{"formula": "orthorhombic Co₂H", "sg": "Pnnm", "xc": "DFT-PBE", "mass density [g/cm^3]": 8.34, "formation energy with respect to competing phases [meV per atom]": 19, "cohesive energy Ec [eV per atom]": 4.08, "DOS at the Fermi level [per eV per atom]": 0.64}
{"formula": "CaBiF7", "sg": "P21/m", "xc": "DFT-r2SCAN", "magnetization M [μB per atom]": 0.00}
{"formula": "Ba2ErInSe3S2", "sg": "Cmc21", "xc": "DFT-PBE", "mass density [g/cm^3]": 5.42, "formation energy with respect to competing phases [meV per atom]": 21}
{"formula": "tetragonal LB4", "sg": "I4₁cd", "xc": "DD-r²SCANH", "calculated band gap [eV]": 10.22, "measured": "optical gap 7.3 eV (absorption edge)"}
{"formula": "orthorhombic CaAgP", "sg": "Pnma", "xc": "r²SCAN with spin-orbit coupling", "valence-band-edge spin splitting calculated with r²SCAN [meV]": 0.000, "r2SCAN-calculated Rashba SOC parameter α of the VB edge [eV Å]": 0.00, "spin splitting at the bottom of the conduction band with the r2SCAN meta-GGA [meV]": 0.000, "Rashba parameter at the conduction band minimum (r2SCAN) [eV Å]": 0.00, "valley splitting energy at the top of the valence band with the r2SCAN meta-GGA [meV]": 0.000}
{"formula": "orthorhombic KBaSb", "sg": "Pnma", "xc": "an optimally tuned hybrid (PBE-based, with a spin-orbit correction)", "calculated Eg^dir − Eg (optimally tuned hybrid) [eV]": 0.00}
{"formula": "orthorhombic Y₂AlSi₂", "sg": "Immm", "xc": "DFT-PBE", "V/N [Å3/atom]": 20.4, "measured": "volume 20.17 Å³/atom (diffraction)"}
{"formula": "Be4AlS5", "sg": "I-4", "xc": "DFT-r2SCAN", "formation energy per atom [eV per atom]": -1.00}
{"formula": "rhombohedral RbScS₂", "sg": "R3̄m", "xc": "derived from G0W0 with the Bethe-Salpeter equation (from r²SCAN)", "calculated absolute offset of the optical energy gap from 4.4 eV [eV]": 1.38}
{"formula": "BaHgSn", "sg": "Pnma", "xc": "DFT-r2SCAN", "mass density [g/cm^3]": 7.97, "formation energy with respect to competing phases [meV per atom]": 24, "cohesive energy Ec [eV per atom]": 2.60, "DOS at the Fermi level [per eV per atom]": 0.17}
{"formula": "jadeite (NaAlSi2O6)", "sg": "C2/c", "xc": "DFT-PBEsol", "formation energy per atom [eV per atom]": -2.82, "measured": "formation enthalpy -3030 kJ/mol (powder, 298.15 K, evaluated HF and molten-salt solution calorimetry)"}
{"formula": "cubic Li₃Sr₄Ag", "sg": "Im3̄m", "xc": "DFT-PBE", "formation energy per atom [eV per atom]": -0.04}
{"formula": "orthorhombic NaLuHf₂O₆", "sg": "Pmn2₁", "xc": "r²SCAN+rVV10", "mass density [g/cm^3]": 8.86, "formation energy with respect to competing phases [meV per atom]": 20, "cohesive energy Ec [eV per atom]": 7.19}
{"formula": "hexagonal Mn₂SbI", "sg": "P6̄m2", "xc": "r²SCAN+rVV10", "V/N [Å3/atom]": 25.5}
{"formula": "tetragonal NaLaV₂O₆", "sg": "P4mm", "xc": "r²SCAN+U", "formation energy per atom [eV per atom]": -2.83}
{"formula": "K2RuSbO6", "sg": "R-3", "xc": "DFT-r2SCAN", "cohesive energy Ec [eV per atom]": 4.32}